According to PBEsol, the Y-Au-Zn compound Y₂AuZn (Fm3̄m, No. 225) has a volume of 22.1 Å³ per atom.
According to HSE06+D3(BJ), PtSe2 (R-3m) (remark: doubtful: it includes the strain energy of another functional's geometry) has a formation energy per atom of -0.42 eV/atom.
At the rVV10 level, ErSeI (Pmmn) (remark: not the ground state; doubtful: the run may have ended in a false, metastable or unconverged electronic or spin state) shows a largest on-site spin moment of 2.765 μ_B.
According to B1WC, MgZn₃SeTe₃ (R3m, No. 160) (cell parameters taken from MgCd₃SeTe₃) has a calculated minimum direct band gap of 1.637 eV.
At the PET-OMat-S (machine-learned potential) level, Y2Ni4AlSi3 (P-4m2) shows a Voigt–Reuss–Hill shear modulus of 59.02 GPa, a Hill-averaged Young's modulus of 153.9 GPa, a C11 of 209.5 GPa, a C12 of 66.92 GPa, a C13 of 110.9 GPa and a C33 of 183.4 GPa.
According to r2SCAN+D3(BJ), gold chloride (AuCl₃) (P2₁/c, No. 14) (at a pressure of 8 GPa) has a lattice constant a of 5.815 angstrom, a lattice parameter b of 10.07 angstrom, a c-axis length of 5.757 angstrom, a volumetric mass density of 6.247 g/cm³, an average nearest-neighbor distance of 2.271 angstrom and a shortest Au–X distance (X in the first shell) of 2.254 angstrom. In the lab, AuCl3 (P21/c) shows a = 6.57, b = 11.04, c = 6.44 Å (X-ray cell quoted from Acta Cryst. 11, on the paper's own axes). In the lab, AuCl3 (P21/c) at ambient pressure shows a density of 4.67 g/cm³.
At the PBEsol+DMFT level, the Co-Cu-Al compound CoCu₄Al₂ (R3̄m, No. 166) shows a largest persistent d-electron local moment in the paramagnet of 0.288 μ_B, a highest instantaneous on-site magnetic moment of the d electrons of 1.369 μ_B and a quasiparticle mass enhancement factor m*/m_b of 1.340.
At the PBEsol level, ZrCo2Al (P4/mmm) (P4/mmm order with 67% unlike pairs) shows a total magnetic moment per atom of 0.18 μ_B/atom. Experimentally, ZrCo2Al (L2_1, Fm-3m) has a saturation moment per atom of 0.15 μB.
At the PBEsol+D3(BJ) level, Ca2GeP2 (Cmc21) (remark: doubtful: it includes the strain energy of another functional's geometry) shows a formation energy per atom of -0.90 eV/atom.
According to LDA, lead cadmium hydride (Pb₂CdH₆) (I4/mmm, No. 139) has a calculated energy band gap of 0.00 eV.
According to r2SCAN+rVV10, tungsten titanium telluride (WTiTe₄) (Cm, No. 8) has a volumetric mass density of 7.979 g/cm³, an average nearest-neighbor distance of 2.733 angstrom, a lattice constant a of 14.36 angstrom, a lattice parameter b of 3.517 angstrom, a c-axis length of 6.603 angstrom and a conventional unit cell angle β of 112.2 degrees.
At the rev-vdW-DF2 level, W₂TaS₄Te₂ (P3m1, No. 156) shows a volume of 20.9 Å³ per atom.
At the PBEsol level, manganese hafnium tungsten oxide (Mn₂HfWO₈) (Cmmm, No. 65) shows a min. optical phonon freq. at Γ (imag. as negative) of 58.95 cm^-1.
According to HSE06, the Ag-Au-In compound AgAu₂In (Cmc2₁, No. 36) has an electronic DOS in a window of about ±0.2 eV centered on the Fermi energy of 0.235 states/eV per atom.
At the HSE06+D3(BJ) level, As₄Se₂S₃ (C2/c, No. 15) shows an energy at which optical absorption first reaches 10 per micrometre of 2.231 eV, a 589 nm reflectivity of 32.22 %, an index of refraction at 589 nm of 3.615, an index of refraction at 193 nm of 2.067 and a k at 193 nm of 1.824.
According to MS-B86bl, NiAuAl4 (P3m1) has a volume of 15.1 Å³ per atom.
According to rev-vdW-DF2, Ru3Se4 (R-3m) has a volume of 18.9 Å³ per atom.
According to PBEsol, silver magnesium iodide (Ag₂MgI₄) (Cmmm, No. 65) has a volumetric mass density of 5.801 g/cm³, an average nearest-neighbor distance of 2.940 angstrom, a lattice constant a of 8.547 angstrom, a lattice parameter b of 11.96 angstrom, a c-axis length of 4.189 angstrom and an average distance from the Ag site to its 6 nearest neighbors of 2.992 angstrom.
At the PBEsol level, BaLaMn2S5 (P4/mmm) (+1.5% biaxial strain in the (001) plane) shows an electronic DOS in a window of about ±0.2 eV centered on the Fermi energy of 0.306 states/eV per atom, an electron spin polarization in an energy window around E_F of 6.81 %, a largest on-site spin moment of 3.778 μ_B, an E_MCA (positive: easy axis, negative: easy plane) of 0.013 meV/atom, a volumetric magnetocrystalline anisotropy K_mc (positive for easy axis, negative for easy plane) of 0.095 MJ/m³ and an orbital moment m_orb of the most strongly magnetic element of 0.001 μ_B.
According to N12, CsLaSTe (R3m, No. 160) ((0001) in-plane biaxial strain of -2.4%) has an energy relative to the unstrained structure of 9.011 meV/atom and an avg. in-plane stress (+ = tension) of -1.547 GPa.
At the HSE06 level, PbSnO3 (C2/m) (-0.75% biaxial strain in the (001) plane) shows a calculated minimum direct band gap of 3.082 eV. In the lab, unstrained PbSnO3 (Fd-3m) shows a band gap of 2.8 eV (powder, UV-vis diffuse reflectance).
At the PBEsol level, Pb₃Hg₂S₂Te₃ (Cm, No. 8) ([010] axis strained uniaxially by +0.8%) shows a volume of 28.4 Å³ per atom.
According to r2SCAN, gallium aluminum arsenide (GaAl₂As₃) (P3m1, No. 156) ((0001) in-plane biaxial strain of +1.2%) has an electron effective mass of 0.11 m₀.
At the HSE06 level, lead tin mercury sulfide (Pb₂Sn₂HgS₅) (Cm, No. 8) shows a shortest S–X distance (X in the first shell) of 2.372 angstrom and a d_max from S to its first coordination shell of 3.145 angstrom.
At the PBEsol level, iron boride (FeB₂) (P6/mmm, No. 191) shows a volume of 7.1 Å³ per atom. When it is measured, the volume is 8.12 Å³/atom (diffraction).
At the r2SCAN+rVV10 level, the Ni-Au-In compound Ni₂AuIn₂ (P3m1, No. 156) shows a formation energy per atom of -0.17 eV/atom.
At the optB88-vdW level, zeta′-Au₅Sn ((0001) in-plane biaxial strain of +1.5%) (remark: doubtful: the k-mesh, or the interpolation on it, may be too coarse) shows an electronic DOS in a window of about ±0.2 eV centered on the Fermi energy of 0.314 states/eV per atom.
At the r2SCAN level, gamma-CuBr shows a VRH Poisson's ratio of 0.392, a polycrystalline longitudinal sound velocity of 3.520 km/s, a transverse wave speed c_T in a polycrystalline solid of 1.487 km/s and a Debye temperature from elastic constants of 176.9 K. When it is measured, the longitudinal speed of sound is 3.33 km/s (single crystal, low temperature, resonant Brillouin scattering) and the Debye temperature is 163 K (from elastic constants, from the elastic constants measured by Hanson et al.).
According to MACE-MPA-0 (machine-learned potential), the W-Ru-Cu-Ni compound W₂Ru₂Cu₃Ni (Fmmm, No. 69) has a volume of 13.3 Å³ per atom.
According to PBEsol, In₂AlPAs₂ (Imm2, No. 44) has a min. optical phonon freq. at Γ (imag. as negative) of 49.99 cm^-1.
At the PBEsol level, zirconium molybdenum carbide (Zr₃MoC₄) (R3̄m, No. 166) shows a volume of 12.0 Å³ per atom.
According to r2SCAN+rVV10, Ni5LiP (P4/mmm) (+1.5% uniaxial strain along [110]) has an electronic DOS in a window of about ±0.2 eV centered on the Fermi energy of 0.831 states/eV per atom, an electron spin polarization in an energy window around E_F of -58.86 %, a largest on-site spin moment of 0.506 μ_B, an energy relative to the unstrained structure of 1.496 meV/atom and a uniaxial tensile stress (negative in compression) of 2.862 GPa.